When trigonal Cs2HfF6 (P-3m1) is calculated with the study of doping limits (r2SCAN, against HSE06's band edges), the EC − EF at the n-type doping limit is 0.96 eV and the p-type Fermi-level pinning energy above the valence-band maximum is 1.09 eV. When monoclinic CaReN3 (C2/c) is calculated with r²SCAN, the cell volume per atom is 15.5 Å3/atom. When the (110) surface of PmIrSi2 (Cmcm) is calculated with r²SCAN, the E_surf is 1.55 J m-2. When orthorhombic ordered Mg0.5Zn0.5Se(100) (Pmn21) (slab: large) is calculated with the study of adsorption in HSE06 (starting from r2SCAN's structures), the HSE06 adsorption energy of CO is -0.40 eV. We ran r²SCAN on AlB2-type ZrB2(10-11) and found that its workfunction is 4.09 eV. Experiment gives ZrB2 (P6/mmm) a work function of 3.67 eV (extrapolated to 0 K; increases linearly with temperature, thermionic emission). We ran r²SCAN on orthorhombic BiCuPdS3 (P212121) and found that its electronic part of the relative permittivity at the r²SCAN level is 18.30. We ran r²SCAN on rhombohedral BaRu3O12 (R3c) and found that its enthalpy of formation is -1.05 eV/atom. We ran r²SCAN on cubic ScB12(331) and found that its E_surf is 2.69 J m-2. We ran r2SCAN+rVV10 on Ag2PbHgTeSe3 (Cm) and found that its compression modulus is 38 GPa. We ran r²SCAN on Be2PbSnP4 (I-4) and found that its electronic part of the relative permittivity at the r²SCAN level is 11.86. We ran r²SCAN on C15b YMgNi4(110) and found that its E_surf is 1.92 J m-2. We ran r2SCAN+rVV10 on orthorhombic KPdGa2Ge (C2221) and found that its magnetization M is 0.00 μB per atom. When rhombohedral Ni4Ga3Ge (R3) is calculated with PBEsol, the cell volume per atom is 12.2 Å3/atom. When monoclinic Mg2InSbN4 (Pc) is calculated with r²SCAN, the density is 5.07 g/cm3, the energy relative to competing phases is 8 meV atom⁻¹ and the energy of cohesion is 3.88 eV/atom. When a neutral yttrium monovacancy in tetragonal LaY5Ag4 (P4/mmm) is calculated with r²SCAN, the M_tot(with vacancy) − M_tot(pristine) is 0.71 μ_B. We ran a hydrogen-like model (on r2SCAN's band mass) on interstitial H in stannite Cu2HgSnSe4 (I-42m) (remark: a hydrogen-like estimate) and found that its depth of the defect donor level from the conduction band edge (HSE06 hybrid functional) is 0.01 eV and its deepest defect level from the nearest band edge (HSE06) is 0.01 eV. We ran HSE06 on monoclinic CuCrP2Se6 (C2) and found that its computed band gap Eg is 1.37 eV. When orthorhombic NiRu5Al6(123) (Immm) (no spin) is calculated with r²SCAN, the workfunction is 4.77 eV. We ran r2SCAN, with faces that a learned potential relaxed and DFT didn't on monoclinic Y5TiN4 (C2/m) and found that its formation energy of a 5 nm nanoparticle from MLIP-relaxed slabs (no DFT relaxation) is -1.236 eV/atom. We ran r²SCAN on Nb2S (P4/nmm) and found that its cell volume per atom is 17.7 Å3/atom. When hexagonal Mn3Fe2Ge3(0001) (P63/mcm) is calculated with RPBE, the hydrogen adsorption energy calculated with the RPBE functional is -0.52 eV. When orthorhombic Li8BiSb2 (Immm) is calculated with r2SCAN+rVV10, the magnetization M is 0.00 μB per atom. When tetragonal V5Se4 (I4/m) is calculated with PBEsol, the magnetization M is 0.00 μB per atom. When Cu2HgSnS4 (I-42m) is calculated with HSE06, the computed Eg (direct) is 0.80 eV, the computed fundamental gap including spin–orbit effects is 0.79 eV, the density is 5.52 g/cm3 and the energy relative to competing phases is -20 meV atom⁻¹. When Cu2HgSnS4 (I-42m) is measured, the band gap is 0.83 eV (powder, UV/Vis/NIR diffuse reflectance) and the density is 5.56 g/cm³ (tetragonal, directly measured, not X-ray). We ran r2SCAN+D4 on trigonal IrTe2 (P-3m1) and found that its compression modulus is 61 GPa. Measurements on IrTe2 (P-3m1) find a bulk modulus of 126 GPa. When a copper atom occupying a mercury lattice site in cinnabar (HgS) (P3221) is calculated with the study of a defect (r2SCAN+rVV10, against HSE06's band edges), the defect formation energy (DFE) with EF at the center of the band gap, under defect-favoring growth conditions is 0.79 eV. When monoclinic Gd4Mg3Co2 (P2/m) is calculated with r²SCAN, the magnetization M is 3.23 μB per atom. When rhombohedral BaPbF6 (R-3m) is calculated with HSE06, the cell volume per atom is 16.2 Å3/atom. When it is measured, the volume is 15.08 Å³/atom (diffraction). We ran r2SCAN+rVV10 on Sr2BiRuO6 (C2/m) and found that its density is 6.82 g/cm3, its energy relative to competing phases is 29 meV atom⁻¹ and its energy of cohesion is 5.11 eV/atom. We ran r²SCAN on monoclinic Na2CN2 (C2/m) and found that its compression modulus is 48 GPa. We ran r²SCAN on orthorhombic HoNiAl4 (Cmcm) and found that its density is 5.44 g/cm3, its energy relative to competing phases is -3 meV atom⁻¹ and its total density of states (TDOS) at EF is 0.32 per eV per atom. We ran r²SCAN on tetragonal YAu2Si2 (I4/mmm) and found that its density is 9.74 g/cm3, its energy relative to competing phases is 7 meV atom⁻¹, its energy of cohesion is 4.66 eV/atom and its total density of states (TDOS) at EF is 0.23 per eV per atom.